Simulation summary

Nb$_4$C$_3$Bi$_2$ (P$\bar{3}$m1)
functional: r²SCAN
mean atomic volume: 17 Å3/atom

CsGaGe4Se10 (I-4)
functional: r²SCAN+rVV10
mean atomic volume: 37 Å3/atom

CdSr$_2$S$_3$ (P$\bar{3}$m1)
functional: r²SCAN+rVV10
mean atomic volume: 25 Å3/atom

Pd$_3$SrO$_4$ (Pm$\bar{3}$n)
functional: r²SCAN
mean atomic volume: 12 Å3/atom
observed: volume 12.36 Å³/atom (diffraction)

La$_3$CsTe$_4$ (R$\bar{3}$m)
functional: r²SCAN+rVV10
mean atomic volume: 38 Å3/atom

NbTiTe$_4$ (P2$_1$/m)
functional: r²SCAN+D4
mean atomic volume: 27 Å3/atom

PdGe$_2$ (Pa$\bar{3}$)
functional: r²SCAN+rVV10
mean atomic volume: 18 Å3/atom

La4Nd2O9 (C2/m)
functional: r²SCAN
mean atomic volume: 16 Å3/atom

Ir$_2$Ti$_7$C$_6$ (P$\bar{3}$m1)
functional: r²SCAN
mean atomic volume: 11 Å3/atom

VTa$_4$C$_5$ (I4/m)
functional: r²SCAN
mean atomic volume: 11 Å3/atom

Sn (Cmmm)
functional: r²SCAN+rVV10
mean atomic volume: 28 Å3/atom
observed: Sn (I41/amd): volume 27.05 Å³/atom (diffraction)

SrLaAlTiO6 (P4mm)
functional: r²SCAN
mean atomic volume: 11 Å3/atom

Ga$_5$Cd$_6$Cu$_4$LiS$_{16}$ (P2)
functional: r²SCAN
mean atomic volume: 21 Å3/atom

Ba$_3$PO$_2$N$_2$H (Pnma)
functional: r²SCAN
mean atomic volume: 17 Å3/atom

NbTlB (Cmcm)
functional: r²SCAN
mean atomic volume: 17 Å3/atom

Ni$_4$Y$_3$ (Cmcm)
functional: r²SCAN
mean atomic volume: 18 Å3/atom